DFT results

According to GGA-PBE, Ga_{Si} in fluorite-type CoSi₂ (1 out of 16) has a substitution energy of 0.7 eV.
According to r²SCAN+rVV10, a (110) slab of rock-salt PbSe (Fm3̄m) (11.0 Å thick) has a computed lowest direct bandgap of 0.296 eV. Experiment gives bulk PbSe (rocksalt, Fm-3m) a smallest direct gap of 0.29 eV (300 K, direct).
According to GGA-PBEsol, TaVNbWO₈ (Imm2) (remark: doubtful: the cell and its end members may not have kept one structure) has a Ta₂NbWO₈–V₂NbWO₈ mixing energy (Imm2 endmembers as reference) of -21.27 meV/atom.
At the PBE+D3(BJ) level, Al substituting for Sn (site 3 of 4) in Sn2S3Se (P1) (1 in 8) shows a length of lattice vector a of 3.699 angstrom, a b lattice parameter of 6.397 angstrom, a unit-cell parameter c of 11.83 angstrom, an average distance from the dopant site to its 6 nearest neighbors of 2.471 angstrom and a volume change per atom of -4.326 %.
According to HSE03, Sb substituting for Ge in SiGe2N4 (I-42d) (1 in 8) (remark: doubtful: the moment doesn't fit the electron count, so bands are partly filled on this k-mesh) has a computed largest E_g near the Fermi energy of 1.889 eV, a computed energy gap between occupied and unoccupied states of 0.000 eV, a net spin magnetization integrated over the cell of 0.729 μ_B and a maximum local spin moment of 0.147 μ_B.
According to PET-OMat-S (machine-learned potential), Li₂AuP (P6₃/mmc) has an E_form of -0.6 eV per atom.
At the r²SCAN+D3(BJ)-ATM level, Hg_{Ga} (site 2 of 5) in Ga₅Al₃N₈ (P3m1) (1 out of 15) (remark: doubtful) shows a substitution energy of 5.6 eV.
At the LDA level, a (112̄0) slab of GaAl₂PAs₂ (P3m1) (7.9 Å thick) shows an E_vac − E_CBM of 4.3 eV.
At the revPBE level, a (100) slab of VMnP (P4/nmm) (3.5 Å thick) (remark: doubtful: it includes the strain energy of another functional's geometry) shows a surface energy of 2.0 J m-2.
According to rev-vdW-DF2, C_{N} (site 1 of 2) in BN (P6̄m2) (12.5% C substitution) has a computed largest E_g near the Fermi energy of 3.006 eV and a computed energy gap between occupied and unoccupied states of 0.082 eV. Experimentally, undoped BN (P-6m2) has an optical gap of 6.04 eV (deep-UV cryogenic micro-photoluminescence of the exciton).
At the GGA-PBEsol level, the (010) surface of TiAl (C2/m) (7.3 Å film) shows an average nearest-neighbor distance of 2.670 angstrom, a film thickness measured between the outermost atomic centers of 5.788 angstrom and a smallest interatomic separation of 2.620 angstrom.
According to GGA-PBE, the (11-20) surface of InAl2Sb3 (P3m1) (4.5 Å film) has a surface energy of 0.4 J m-2.
At the GGA-PBEsol level, the (001) surface of BaSeS3 (P21/m) (13.6 Å film) shows a surface energy of 0.2 J m-2.
At the PBE+D3(BJ) level, Liᵢ⁰ in CdI2-type MgBr₂ (P3̄m1) (-0.5% biaxial strain in the (0001) plane, 27-atom supercell) shows a computed largest E_g near the Fermi energy of 4.351 eV and a computed energy gap between occupied and unoccupied states of 0.000 eV. Measurements on undoped MgBr2 (P-3m1) find a band gap of 8.2 eV.
According to PET-OMat-S (machine-learned potential), PdNiGeSi (Pmc2₁) has a bulk modulus B of 138 GPa.
According to HSE06@PBE, the (010) surface of Ga3AlPAs3 (Cm) (4.0 Å film) has a computed lowest direct bandgap of 2.615 eV.
According to GGA-PBEsol, ZrGeSi₄N₈ (Pm) has a volume per atom of 12 Å^3/atom.
At the r²SCAN+rVV10 level, a nanosheet of Sb₂Se₂Te (R3̄m) (3L) shows a VBM depth below vacuum of 5.1 eV.
According to GGA-PBEsol, Zn substituting for Al in β-AlGaO3 (C2/m) (16.7% Zn) has a computed largest E_g near the Fermi energy of 2.697 eV and a computed energy gap between occupied and unoccupied states of 0.000 eV. When AlGaO3 (alloy, R-3c) is measured, the band gap is 6.45 eV (film, XPS energy-loss onset).
According to r²SCAN, P_{Se} in BaCu₂Se₂ (I4/mmm) (1 out of 10) has a length of lattice vector a of 4.051 angstrom, a unit-cell parameter c of 13.05 angstrom, an average distance from the dopant site to its 4 nearest neighbors of 2.298 angstrom and a volume change per atom of -0.499 %.
According to GGA-PBE, a neutral N vacancy (site 1 of 8) in Sn3GeSi2N8 (Pm) (28-atom cell, from the pure elements) (remark: doubtful: it includes the strain energy of another functional's geometry) has a formation energy of 3.6 eV.
At the GGA-PBEsol level, Sb_{Zn} in Zn₂SiO₄ phase II (1 out of 8) (remark: doubtful: it includes the strain energy of another functional's geometry) shows a substitution energy of 3.5 eV.
At the PET-OMat-S (machine-learned potential) level, Bi_{Sn} in cubic antiperovskite Sr₃SnO (1 out of 7) shows a substitution energy of -0.2 eV.
According to GGA-PBEsol, K₃TaNbSbO₉ (Amm2) has an average electron effective mass of 0.46 mₑ.